F2 O3 Tl2 W1 [Pmm2]
functional: DFT (r2SCAN)
volume: 19.9 Å³ per atom

Re1 Sc1 Si1 [P-62m]
functional: DFT (PBE)
density: 8.99 g/cm³
energy above competing phases: 26 meV/atom
cohesive energy: 6.10 eV/atom
states at Fermi level: 0.96 per eV per atom

K1 Mo2 Na1 O7 [P2_1]
functional: r2SCAN+rVV10
net magnetic moment: 0.00 μB per atom

Al2 B4 Mo1 Tc3 [Amm2]
functional: DFT (r2SCAN)
density: 7.64 g/cm³
energy above competing phases: -3 meV/atom
cohesive energy: 6.15 eV/atom
states at Fermi level: 0.27 per eV per atom

Cl1 I1 O1 Ta1 [C2/m], temperature: 300
functional: Boltzmann equation in r2SCAN+rVV10
mean lattice thermal conductivity at 300 K by the Boltzmann equation in r2SCAN: 10.42 W/(m K)

K2 Nb1 O6 Ta1 [Pm]
functional: DFT (r2SCAN)
static dielectric constant: 67.6
measured: KTa0.50Nb0.50O3 (alloy): static permittivity 290 (at 12.5 GHz, 350 nm film on R-plane sapphire, resonant cavity)

austinite CaZn(AsO4)(OH)
functional: r2SCAN+rVV10
volume: 11.0 Å³ per atom
measured: volume 11.19 Å³/atom (diffraction)

Ag1 Rh1 S2 [R-3m]
functional: DFT (r2SCAN)
hole mass in the heaviest direction: 1.70 mₑ
density-of-states mass of the holes: 5.70 mₑ
holes' distance to the next band at their edge: 0.13 eV
holes' least distance to the next band, among the states near their edge: 0.02 eV
contrast between the electrons' and the holes' directions: 1.5
mean mass of the heavier carrier: 1.31 mₑ